{"compound": "Ga2SeS", "space_group": "P2/m", "system": "nanosheet, 2 layers thick", "method": "MS0", "VBM depth below vacuum [eV]": 5.83}
{"compound": "KAgSe", "space_group": "P4/nmm", "system": "(1 0 0)-oriented surface, d_slab = 8.9 Å", "method": "HSEsol", "VBM depth below vacuum [eV]": 4.04}
{"compound": "KCO2H", "space_group": "Cmcm", "system": "(0 1 0)-oriented surface, d_slab = 10.2 Å", "method": "HLE17", "VBM depth below vacuum [eV]": 7.93}
{"compound": "CsMnBiCl6", "space_group": "P312", "system": "(11-20)-oriented surface, d_slab = 6.8 Å", "method": "PBEsol", "VBM depth below vacuum [eV]": 6.28}
{"compound": "SnPtO4", "space_group": "I41md", "system": "(1 1 0)-oriented surface, d_slab = 11.6 Å", "method": "SCAN+rVV10", "VBM depth below vacuum [eV]": 7.07}
{"compound": "Cd2Mn3O8", "space_group": "C2/m", "system": "(1 1 0)-oriented surface, d_slab = 5.0 Å", "method": "PBEsol", "remark": "not the ground state", "VBM depth below vacuum [eV]": 5.16}
{"compound": "RbAgHgTe2", "space_group": "C2/m", "system": "(100) surface, 6.9 Å film", "method": "LDA", "VBM depth below vacuum [eV]": 4.12}
{"compound": "InGaAlAs3", "space_group": "P3m1", "system": "(11-20) surface, 8.2 Å film", "method": "HSE06", "VBM depth below vacuum [eV]": 5.53}
{"compound": "In4AlAs3Sb2", "space_group": "Cm", "system": "(0 1 0)-oriented surface, d_slab = 4.4 Å", "method": "r2SCAN", "VBM depth below vacuum [eV]": 5.32}
{"compound": "Al4P3As", "space_group": "P3m1", "system": "(11-20)-oriented surface, d_slab = 7.8 Å", "method": "PBEsol", "VBM depth below vacuum [eV]": 5.76}
{"compound": "AcOCl", "space_group": "P4/nmm", "system": "(100) surface, 10.5 Å film", "method": "PBEsol", "VBM depth below vacuum [eV]": 5.09}
{"compound": "YScO4", "space_group": "Cm", "system": "(0 1 0)-oriented surface, d_slab = 3.5 Å", "method": "HISS", "VBM depth below vacuum [eV]": 6.51}
{"compound": "ZrSe2I2", "system": "nanosheet", "method": "HSE12s", "VBM depth below vacuum [eV]": 6.43}
{"compound": "Cd3HgSeTe3", "space_group": "Cm", "system": "(0 1 0)-oriented surface, d_slab = 9.1 Å", "method": "HSE06", "VBM depth below vacuum [eV]": 5.80}
{"compound": "MgCrF6", "space_group": "P312", "system": "(11-20)-oriented surface, d_slab = 9.6 Å", "method": "HSE06", "remark": "doubtful: this k-mesh is coarse for a metal", "VBM depth below vacuum [eV]": 9.48}
{"compound": "SnGeIn4Te8", "space_group": "C2/m", "system": "sheet, 2 layers", "method": "HSE06", "remark": "doubtful: this k-mesh is coarse for a metal", "VBM depth below vacuum [eV]": 5.24}
{"compound": "monoclinic CsSnCl3", "system": "(0 0 1)-oriented surface, d_slab = 15.3 Å", "experimental value": "CsSnCl3 (Pm-3m): ionisation energy 6.44 eV (film, UPS aligned with DFT DOS)", "method": "PBEsol", "VBM depth below vacuum [eV]": 5.79}
{"compound": "SnGeO3", "space_group": "R-3", "system": "nanosheet, layer number N = 1", "method": "r2SCAN+rVV10", "VBM depth below vacuum [eV]": 5.93}
{"compound": "Al2NP", "space_group": "Cm", "system": "(0 1 0)-oriented surface, d_slab = 3.5 Å", "method": "PBEsol", "VBM depth below vacuum [eV]": 6.00}
{"compound": "Mg2SeTe", "space_group": "R-3m", "system": "(10-10) surface, 10.4 Å film", "method": "PBEsol", "VBM depth below vacuum [eV]": 4.22}
{"compound": "Bi5SbS3Te6", "system": "nanosheet", "method": "r2SCAN+D3(BJ)-ATM", "remark": "doubtful", "VBM depth below vacuum [eV]": 5.37}
{"compound": "CdZn2O3", "space_group": "I-4m2", "system": "(1 0 0)-oriented surface, d_slab = 8.3 Å", "method": "HISS", "VBM depth below vacuum [eV]": 6.90}
{"compound": "Cd2HgS3", "space_group": "Cmc21", "system": "(0 1 0)-oriented surface, d_slab = 10.8 Å", "method": "r2SCAN", "VBM depth below vacuum [eV]": 6.05}
{"compound": "BiAlTe3", "space_group": "P21/m", "system": "(0 0 1)-oriented surface, d_slab = 21.4 Å", "method": "HSE06", "VBM depth below vacuum [eV]": 4.40}
{"compound": "YAgS2", "space_group": "P2/m", "system": "(100) surface, 6.5 Å film", "method": "LDA", "VBM depth below vacuum [eV]": 5.31}
{"compound": "CsMgBi", "space_group": "P4/nmm", "system": "(1 0 0)-oriented surface, d_slab = 10.0 Å", "method": "TM", "VBM depth below vacuum [eV]": 3.06}
{"compound": "Ga2BAs3", "space_group": "I-4m2", "system": "(100) surface, 7.5 Å film", "method": "r2SCAN", "VBM depth below vacuum [eV]": 4.79}
{"compound": "Co2TeO3Cl2", "system": "Se-on-O substitution (SeO) (site 2 of 2) in a sheet, 1 out of 12", "method": "r2SCAN", "remark": "doubtful", "VBM depth below vacuum [eV]": 6.55}
{"compound": "Ag3PSe4", "space_group": "Pmn21", "system": "(1 0 0)-oriented surface, d_slab = 7.8 Å", "method": "HSE12", "VBM depth below vacuum [eV]": 6.25}
{"compound": "Fr2NaAlCl6", "space_group": "Fm-3m", "system": "(110) surface, 14.6 Å film", "method": "PBEsol", "VBM depth below vacuum [eV]": 6.52}
{"compound": "Ag2HgSnS3Te", "space_group": "Cm", "system": "(0 1 0)-oriented surface, d_slab = 8.2 Å", "method": "BEEF-vdW", "VBM depth below vacuum [eV]": 6.17}
{"compound": "Cs2MnCl6", "space_group": "Fm-3m", "system": "(1 1 0)-oriented surface, d_slab = 10.7 Å", "method": "HSE06", "VBM depth below vacuum [eV]": 7.68}